Calculated properties

| Formula | Space group | Functional | Volume per atom [Å^3/atom] | lab value |
|---|---|---|---|---|
| SrO2 (strontium peroxide) | #71 | MACE-MPA-0+D3(BJ) (machine-learned potential) | 15.4 | SrO2 (I4/mmm): volume 13.76 Å³/atom (diffraction) |